At the r2SCAN+SOC level, ZrTiAg (space group P4/mmm, no. 123) shows a density of states within about 0.2 eV of the Fermi level of 0.563 states/eV per atom.
According to DFT (r2SCAN), rubidium bisulfide (RbHS) (space group P2_1/m, no. 11) has a mean distance from the Rb site to its 10 nearest neighbours of 3.368 Å.
At the DFT-PBEsol level, MgBePH (space group P3m1) shows a formation energy of -0.3 eV per atom.
According to DFT-PBEsol, Pb3CdS2Se2 (space group R3m, no. 160) has a hole mass (harmonic mean over directions) of 0.244 m_e, a shear modulus (Hill average) of 24.70 GPa, a Young's modulus (Hill average) of 65.34 GPa, an elastic constant C11 of 90.23 GPa and an elastic constant C12 of 46.34 GPa.
At the HISS level, AgZnSbO4 (space group I-4, no. 82) shows a volume of 17 Å³ per atom.
At the DFT-PBEsol level, RbCsAg2Au2P2 (space group C2, no. 5) shows a formation energy of -0.3 eV per atom.
At the DFT-PBEsol level, Ti6GaO (space group R-3, no. 148) shows a lowest optical phonon at the zone centre (negative if imaginary) of 101.5 cm⁻¹, a resistivity from phonons at 300 K (in the basal plane) of 119.2 μΩ cm, a resistivity from phonons at 300 K (along c) of 67.54 μΩ cm, an electron-phonon coupling constant λ of 0.430 and an electrons' mean free path at 300 K of 2.035 nm.
At the hybrid DFT (HSE06) level, MgTiAuZn (space group F-43m, no. 216) shows a volume of 17 Å³ per atom.
At the DFT (r2SCAN) level, PbB2Se2S2 (space group C2) shows a formation energy of -0.4 eV per atom.
According to PET-OMat-S (machine-learned potential), strontium metatantalate (SrTa2O6) (space group P4/mmm, no. 123) has a volume of 14 Å³ per atom. Measurements on SrTa2O6 (Pnma) find a volume of 13.12 Å³/atom (diffraction).
At the MACE-MPA-0+D3(BJ) (machine-learned potential) level, SrMgO2 (space group P4/nmm, no. 129) (remark: doubtful: the cell is unstable against strain in DFT) shows an elastic constant C11 of -897.6 GPa, an elastic constant C12 of 1182 GPa, an elastic constant C13 of 28.54 GPa, an elastic constant C33 of 180.6 GPa and an elastic constant C44 of 42.69 GPa.
At the MACE-MPA-0 (machine-learned potential) level, VCrIr3Mn3 (space group P-6m2, no. 187) shows a formation energy of -0.2 eV per atom.